Simulation summary

Within r2SCAN+D3(BJ), 3R-GaSe is found to have a cell volume per atom of 24.5 Å³/atom. As measured, GaSe (P63/mmc) has a volume of 24.13 Å³/atom (diffraction).
wurtzite AlP (space group P63mc) was studied in SevenNet-l3i5+D3(BJ) (machine-learned potential), where its cell volume per atom equals 20.3 Å³/atom.
Within PBEsol, moganite (SiO₂) is found to have a cell volume per atom of 13.0 Å³/atom. As measured, SiO2 (C2/c) has a volume of 12.67 Å³/atom (298 K, diffraction).
Within PBEsol, Ga₂MnLa (space group P4/mmm) is found to have a cell volume per atom of 18.8 Å³/atom.
Within PBEsol, CoMnSc₁₂Te₄ (space group P-62m) (+0.75% biaxial strain in the (0001) plane) is found to have a cell volume per atom of 21.1 Å³/atom.
Within PET-MAD-S 1.6 (machine-learned potential), Al₅As₄Sb (space group I-4m2) (-0.5% biaxial strain in the (001) plane) is found to have a cell volume per atom of 24.0 Å³/atom.
Within r²SCAN, α-Sn (space group Fd-3m) is found to have a cell volume per atom of 35.4 Å³/atom. When Sn (Fd-3m) is measured, the volume is 34.19 Å³/atom (diffraction).
Mo₃W₂Al (space group Pm) was studied in PET-MAD-S 1.6 (machine-learned potential), where its cell volume per atom equals 15.7 Å³/atom.
Nb₅HfN₆ (space group C2/m) was studied in r²SCAN, where its cell volume per atom equals 10.9 Å³/atom.
pyrite-type MgTe₂ was studied in PET-OMat-S+D3(BJ) (machine-learned potential), where its cell volume per atom equals 28.4 Å³/atom. As measured, it has a volume of 28.89 Å³/atom (diffraction).
Within LDA, InSbSe3 (space group R3m) (at 2 GPa) is found to have a cell volume per atom of 23.1 Å³/atom.
Within SevenNet-0 (machine-learned potential), Ti₂CaPbO₆ (space group P4/mmm) is found to have a cell volume per atom of 12.1 Å³/atom.
Within PBE, AgLiF₂ (space group R-3m) (-3% uniaxial strain along [1-100]) is found to have a cell volume per atom of 12.4 Å³/atom.
Ga₃Sc₄BN₈ (space group Pm) was studied in PBE, where its cell volume per atom equals 12.4 Å³/atom.
rock-salt ScSe (space group Fm-3m) (+0.8% uniaxial strain along [111]) was studied in MACE-MPA-0 (machine-learned potential), where its cell volume per atom equals 20.4 Å³/atom. In the lab, unstrained ScSe (Fm-3m) shows a volume of 20.09 Å³/atom (diffraction).
Within r²SCAN, Ti3WGe3Si5 (space group P2) is found to have a cell volume per atom of 14.5 Å³/atom.
HfGeTi₂O₈ (space group P2) (-1.2% biaxial strain in the (001) plane) was studied in r²SCAN, where its cell volume per atom equals 11.7 Å³/atom.
VMnAsSb (space group P3m1) was studied in SevenNet-l3i5 (machine-learned potential), where its cell volume per atom equals 18.6 Å³/atom.
Within PET-OMAD-S (machine-learned potential), W₂Ta₅C₇ (space group R-3m) (at 10 GPa) is found to have a cell volume per atom of 10.4 Å³/atom.
NbHfN₂ (space group P3m1) was studied in PBE, where its cell volume per atom equals 14.1 Å³/atom.
Within LDA, GaAlSb2 (space group P-4m2) is found to have a cell volume per atom of 28.1 Å³/atom.
Within PET-OMat-S (machine-learned potential), C15 Rh₂Ca (at 5 GPa) is found to have a cell volume per atom of 17.3 Å³/atom.
ZrHfBa₂O₆ (space group Fm-3m) (-2% biaxial strain in the (001) plane) was studied in SevenNet-l3i5 (machine-learned potential), where its cell volume per atom equals 14.7 Å³/atom.
Within PET-OMat-S (machine-learned potential), CdO (space group Fm-3m) is found to have a cell volume per atom of 13.7 Å³/atom. In experiments on it, the volume is 12.94 Å³/atom (diffraction).